According to PET-MAD-S 1.6 (machine-learned potential), ScCu4Al8 (I4/mmm) has a mean atomic volume of 15 Å^3/atom.
According to DFT (PBEsol), MnFePd6 (Fm-3m) (+1.5% (001) biaxial strain) has a mean atomic volume of 14 Å^3/atom.
According to optB88-vdW, ordered Ta0.2Nb0.8C (C2/m) has a mean atomic volume of 11 Å^3/atom.
At the r2SCAN+rVV10 level, hexagonal VB2 shows a mean atomic volume of 8 Å^3/atom. Measurements on VB2 (P6/mmm) find a volume of 7.82 Å³/atom (diffraction).